Q: What does DFT-r2SCAN give for the strontium osmium gallium boride SrOs2Ga2B (P4/mmm)?
A: The magnetic moment is 0.00 μ_B/atom.

Task: estimate the r2SCAN+U result for sodium hexafluorochromate(III) (Na3CrF6) (P-31c) (remark: the magnetic order is undecided).
Answer: magnetic moment 0.30 μ_B/atom

Q: What does r2SCAN+rVV10 give for the gold aluminum sulfide AuAlS2 (I-42d)?
A: The magnetic moment is 0.00 μ_B/atom.

Task: estimate the DFT-r2SCAN result for the Na-Au-Pb compound Na2Au3Pb (R-3m).
Answer: magnetic moment 0.00 μ_B/atom

Task: estimate the DFT-r2SCAN result for the Sc-Hf-Nb-Au compound ScHf2NbAu2 (P4/mmm).
Answer: magnetic moment 0.00 μ_B/atom

Task: estimate the r2SCAN+U result for the sodium chromium fluoride Na2CrF4 (P21/c) (remark: the magnetic order is undecided).
Answer: magnetic moment 0.57 μ_B/atom

Task: estimate the DFT-r2SCAN result for rhombohedral LaFeO3 (R-3c).
Answer: magnetic moment 0.00 μ_B/atom
In the lab, LaFeO3 (orthorhombic perovskite, Pnma) shows a saturation moment per atom of 0.0088 μB (single crystal, in a saturating field, weak ferromagnetic moment of canted antiferromagnet, bulk).

Q: What does r2SCAN+rVV10 give for Bi3ClO2S2 (I4mm)?
A: The magnetic moment is 0.00 μ_B/atom.

Task: estimate the r2SCAN+rVV10 result for the cesium barium telluride Cs2Ba8Te9 (R-3m).
Answer: magnetic moment 0.00 μ_B/atom

Task: estimate the r2SCAN+U result for the barium cobalt oxide Ba2Co2O5 (Cc).
Answer: magnetic moment 0.00 μ_B/atom

Task: estimate the r2SCAN+U result for CoFI3K2 (Cm) (remark: the magnetic order is undecided).
Answer: magnetic moment 0.43 μ_B/atom

Q: What does DFT-PBEsol give for lanthanum iodide (LaI3) (P-62m)?
A: The magnetic moment is 0.00 μ_B/atom.

Task: estimate the r2SCAN+U result for the zinc iron oxide Zn2FeO3 (Cmc21).
Answer: magnetic moment 0.00 μ_B/atom

Q: What does r2SCAN+rVV10 give for Rb(HF)F·H2O (Cc)?
A: The magnetic moment is 0.00 μ_B/atom.

Task: estimate the r2SCAN+U result for the chromium vanadium oxide CrVO2 (P2/c) (remark: the magnetic order is undecided).
Answer: magnetic moment 0.50 μ_B/atom

Task: estimate the DFT-r2SCAN result for BaC6 (P63/mmc).
Answer: magnetic moment 0.00 μ_B/atom

Q: What does r2SCAN+rVV10 give for 2H-NbSe2 (P63/mmc) (remark: the magnetic order is undecided)?
A: The magnetic moment is 0.29 μ_B/atom.

Q: What does DFT-r2SCAN give for the Zr-Fe-Co-Zn compound Zr6Fe14Co8Zn (R3m)?
A: The magnetic moment is 1.54 μ_B/atom.

Q: What does r2SCAN+rVV10 give for the sodium yttrium chloride NaYCl4 (P2/m)?
A: The magnetic moment is 0.00 μ_B/atom.

Q: What does DFT-HSE06 give for GeO6PdTe (P312)?
A: The magnetic moment is 0.00 μ_B/atom.

Task: estimate the r2SCAN+U result for the strontium chromium osmium oxide Sr2CrOsO6 (P4/mcc).
Answer: magnetic moment 0.00 μ_B/atom
Experiment gives Sr2CrOsO6 (R-3) a saturation moment per atom of 0.022 μB (polycrystal, 4.5 K, vibrating-sample magnetometry up to 35 T).

Q: What does DFT-r2SCAN give for LuO8TaVY (P2)?
A: The magnetic moment is 0.00 μ_B/atom.

Task: estimate the DFT-r2SCAN result for LiCa4B3N6 (Im-3m).
Answer: magnetic moment 0.00 μ_B/atom

Task: estimate the r2SCAN+rVV10 result for AgAs2In3Te2 (P-4m2).
Answer: magnetic moment 0.00 μ_B/atom